Ta2NbW5Os in C2/m by r²SCAN -> density 17.69 g/cm³, E_compound − E_competing phases 26 meV atom⁻¹, atomization energy per atom 7.97 eV/atom, DOS at EF 0.40 per eV per atom
Cs3Pd2 (0001) in R-3, #148 by r²SCAN -> ionization energy 2.01 eV
sulvanite-type Cu3TaS4 by HSE06 -> computed band gap 2.98 eV; vs expt.: optical gap = 2.7 eV (at an unstated temperature, by optical absorption)
Ca2PbF6 in P-6, #174 by r²SCAN -> shear modulus 39 GPa, Young's modulus of elasticity 102 GPa